Simulation summary

W (tungsten)
functional: B3LYP
Debye temperature (ΘD): 379 K
expt.: Debye temperature = 315 K (average value)

Nb₂AlC MAX phase
functional: r²SCAN0
Debye temperature (ΘD): 564 K
expt.: Debye temperature = 577 K (211 MAX phase, from elastic constants)

B2 cesium iodide
functional: HSE06+D3
Debye temperature (ΘD): 129 K
expt.: Debye temperature = 102 K (from measurements near half the Debye temperature)

FeSi₂ (iron disilicide) in Cmce
functional: r²SCANh
Debye temperature (ΘD): 789 K
expt.: Debye temperature = 630 K (0 K, calorimetric, heat capacity)

CrSb2 in Pnnm
functional: B3LYP
Debye temperature (ΘD): 272 K
expt.: Debye temperature = 281 K (orthorhombic marcasite, single crystal, calorimetric, heat capacity)